Experiment gives TiC (Fm-3m) a volume of 10.13 Å³/atom (diffraction). CHGNet 0.3.0 (machine-learned potential) predicts that cubic titanium(IV) carbide has a cell volume per atom of 10.2 Å3/atom.
DFT-PBEsol predicts that MgCdSe2 (I-42d) has a cell volume per atom of 27.1 Å3/atom.
PBE+D3(BJ) gives ZrSnSe4 (P-3m1) a cell volume per atom of 25.0 Å3/atom.
DFT (LDA) predicts that CdSnS2 (P4/nmm) (P = 2 GPa) has a cell volume per atom of 20.5 Å3/atom.